According to PBE, cubic Laves phase LaNi<sub>2</sub> ((111) plane strained biaxially by +1.5%, remaining dimensions unchanged) has a D(E) averaged from about 0.2 eV below to about 0.2 eV above E<sub>F</sub> of 0.585 states/eV per atom, a strain energy of 4.963 meV/atom and an average in-plane stress (tensile positive) of 3.087 GPa.
At the PBEsol level, YScGa<sub>2</sub>N<sub>4</sub> [R-3m, No. 166] shows a compression modulus of 201 GPa.
At the PBE level, Ba<sub>2</sub>PbSnO<sub>6</sub> [P4/mmm, No. 123] ((001) biaxial strain, ε = -3%) shows an a-axis length of 4.146 angstrom, a c lattice constant of 8.713 angstrom, a ρ of 7.725 g/cm³, a mean nearest-neighbour (NN) spacing of 2.249 angstrom, a d<sub>min</sub>(Sn–first shell) of 2.073 angstrom and a maximum first-shell Sn–neighbour separation r<sub>max</sub> of 2.098 angstrom.
At the PBE+D3(BJ) level, CdI2-type magnesium dibromide ((0001) biaxial strain, ε = +1%) shows an a-axis length of 3.852 angstrom, a c lattice constant of 6.227 angstrom, a ρ of 3.821 g/cm³, a mean nearest-neighbour (NN) spacing of 2.680 angstrom, a d<sub>min</sub>(Br–first shell) of 2.680 angstrom and a maximum first-shell Br–neighbour separation r<sub>max</sub> of 2.680 angstrom. Measurements on unstrained MgBr2 (P-3m1) find a = 3.81, c = 6.26 Å (powder X-ray diffraction) and a density of 3720 kg/m³ (298 K).
According to LDA, ZrNi [P4/nmm, No. 129] (7.5 GPa) has a D(E) averaged from about 0.2 eV below to about 0.2 eV above E<sub>F</sub> of 0.983 states/eV per atom and an average Fermi velocity of 3.077 10⁵ m/s.
At the r²SCAN level, CuSbOS [R3m, No. 160] shows an electron band mass of 0.60 m₀.
At the PBE level, LuYSc<sub>2</sub>O<sub>6</sub> [P4/mmm, No. 123] shows a cell volume per atom of 12.7 Å³ per atom.
At the PBE level, Cu2SnF6 [P-31m] (remark: without LO-TO splitting) shows a highest optical phonon frequency at Γ of 363 1/cm.
According to PBEsol, TiVCN [P4/mmm, No. 123] (+3% [001] uniaxial strain) has an a-axis length of 2.953 angstrom, a c lattice constant of 4.259 angstrom, a ρ of 5.580 g/cm³, a mean nearest-neighbour (NN) spacing of 2.088 angstrom, a d<sub>min</sub>(N–first shell) of 2.088 angstrom and a maximum first-shell N–neighbour separation r<sub>max</sub> of 2.130 angstrom.
According to PET-OMat-S (machine-learned potential), Mg<sub>3</sub>Sb<sub>2</sub> (trimagnesium diantimonide) [Pn-3m, No. 224] has a ΔE<sub>f</sub> of -0.24 eV/atom. In experiments on Mg3Sb2 (trigonal, P-3m1), the formation enthalpy is -313 kJ/mol, or -0.649 eV/atom (298 K).
According to PBEsol, TaNbN2 [P3m1] has a D(E) averaged from about 0.2 eV below to about 0.2 eV above E<sub>F</sub> of 0.254 states/eV per atom and an average Fermi velocity of 3.286 10⁵ m/s.
At the PBE level, NaAgS [I4/mmm, No. 139] shows a lowest zone-centre optic mode frequency (negative when imaginary) of 15.48 1/cm.
At the rVV10 level, MnSb<sub>2</sub>Se<sub>4</sub> [C2/m, No. 12] (alternating spin-up and spin-down (001) planes) shows a cell volume per atom of 26.8 Å³ per atom.
According to WC, BaSrRu<sub>2</sub>O<sub>6</sub> [Imm2, No. 44] ((001) biaxial strain, ε = -1%) has a D(E) averaged from about 0.2 eV below to about 0.2 eV above E<sub>F</sub> of 0.533 states/eV per atom, a near-E<sub>F</sub> spin polarization of -3.65 % and a maximum atom-resolved spin moment of 1.035 Bohr magnetons.
According to PBE+D3(BJ), LiCaMg<sub>2</sub> [P4/mmm, No. 123] ((001) biaxial strain, ε = +2.4%) has a cell volume per atom of 25.1 Å³ per atom.
According to PBE+D4, Rb<sub>2</sub>CaH<sub>2</sub>Cl<sub>2</sub> [P4/mmm, No. 123] has an electron band mass of 0.90 m₀.
At the PBEsol level, wurtzite mercury(II) telluride (remark: doubtful) shows a polycrystalline shear modulus in the Voigt-Reuss-Hill approximation of 12.91 GPa, a VRH-averaged elastic modulus E of 35.09 GPa, a second-order elastic constant C<sub>11</sub> of 59.48 GPa, a second-order elastic constant C<sub>12</sub> of 37.11 GPa, a second-order elastic constant C<sub>13</sub> of 26.88 GPa and a second-order elastic constant C<sub>33</sub> of 72.86 GPa. Measurements on HgTe (F-43m) find a shear modulus of 14.7 GPa and a Young's modulus of 39.4 GPa (290 K, Hill average from single-crystal stiffnesses).
According to PBE, Li2CdSiTe4 [I-4] (+2.25% shear strain between [100] and [001]) has a directionally averaged hole effective mass (harmonic mean) of 0.432 m₀, a strain energy of 0.782 meV/atom and a shear stress component of 0.350 GPa.
At the PBE level, an ultrathin sheet of AuGaSSe shows a mean nearest-neighbour (NN) spacing of 2.473 angstrom, a thickness between the outermost atoms of 4.601 angstrom, an a-axis length of 3.881 angstrom and a mean Au-site bond distance (CN = 4) of 2.497 angstrom.
At the PBE level, Cd<sub>2</sub>SeTe [R3m, No. 160] ((0001) biaxial strain, ε = -1.2%) shows a cell volume per atom of 32.4 Å³ per atom.
According to PBEsol, TaNbRu<sub>2</sub> [Pmmm, No. 47] has a ΔE<sub>f</sub> of -0.24 eV/atom.
According to PBE, ilmenite-type MgGeO3 [R-3] has a lowest zone-centre optic mode frequency (negative when imaginary) of 188.0 1/cm.
According to PBE, Li<sub>2</sub>TaNbO<sub>6</sub> [R-3, No. 148] has a calculated smallest valence-to-conduction band gap at the same k-point of 2.947 eV.
According to revTPSS, WAl2 [Fm-3m] (on the lattice of TaAl2) (remark: doubtful) has a D(E) averaged from about 0.2 eV below to about 0.2 eV above E<sub>F</sub> of 1.202 states/eV per atom.